Calculated properties

| Compound | Symmetry | Case | Functional | Theoretical bandgap energy [eV] | experimental value |
|---|---|---|---|---|---|
| HfMoO5 | C2 | at 8 GPa | GGA-PBEsol | 2.05 | - |
| LaAlO₃ | Imma, orthorhombic | ε_biax = +2.4% in the (001) plane | HSE06@PBE | 5.46 | unstrained LaAlO3 (perovskite, R-3c): band gap = 5.6 eV |
| Si3Sn | P-4m2 | -1.6% biaxial strain in the (001) plane | LDA | 0.00 | - |
| In₃Ga₂AlN₆ | P3m1, trigonal | under uniaxial strain of -1.5% in the [11-20] direction | GGA-PBE | 0.21 | - |
| InAlO3 | R3c | - | LDA | 2.44 | - |
| β-SnS | - | under uniaxial strain of +2.4% in the [001] direction | HSE06@PBE | 0.82 | unstrained SnS (orthorhombic (GeS-type, Pnma)): band gap = 1.16 eV (single crystal, 20 K, x-polarised optical absorption) |
| Pb3Zn3S5Te | P3m1 | - | revPBE | 0.00 | - |
| ordered Sr₀.₅Ca₀.₅O | Pnma, orthorhombic | - | GGA-PBEsol | 3.14 | - |
| Cd5ZnTe6 | R3 | - | GGA-PBE | 0.83 | - |
| AlTaO₄ | P-4m2, tetragonal | - | GW (G₀W₀@PBE) | 4.64 | - |
| Hf₂NbMoN₄ | P3m1, trigonal | ε_biax = -1.6% in the (0001) plane | LDA | 0.00 | - |
| C | R-3m | - | rVV10 | 0.00 | C (phase not stated): band gap = 5.47 eV (indirect) |
| NiPO₄ | P3₁21, trigonal | - | GGA-PBE | 0.23 | - |
| ordered Sn₀.₃₇₅Si₀.₁₂₅Ge₀.₅ | P3m1, trigonal | - | optB88-vdW | 0.00 | - |
| ordered Mg₀.₂₅Zn₀.₇₅S | P3m1, trigonal | [0001] axis strained by -3.6%, remaining dimensions unchanged | GGA-PBEsol | 2.39 | Mg0.25Zn0.75S (alloy, P63mc): band gap = 3.95 eV (film, 300 K, optical transmission) |
| ordered Ga₀.₇₅Al₀.₂₅N | P-43m, cubic | [111] axis strained by +1%, remaining dimensions unchanged | HSE06@PBE | 3.29 | Ga0.75Al0.25N (alloy, P63mc): band gap = 3.95 eV (film, 106 nm, 300 K, spectroscopic ellipsometry) |